First-principles data

Compound & Symmetry & expt. & Functional & Unit-cell parameter a [Å] & Lattice constant b [Å] & Lattice constant c [Å] & Theoretical density [g/cm^3] & Mean nearest-neighbour distance [Å] \\
\hline
Ca$_{2}$V$_{2}$O$_{7}$ & P-1, No. 2 & a = 6.668, b = 6.923, c = 7.018 Å (powder XRD, on the paper's own axes) & r2SCAN & 6.667 & 6.952 & 7.022 & 3.370 & 1.820 \\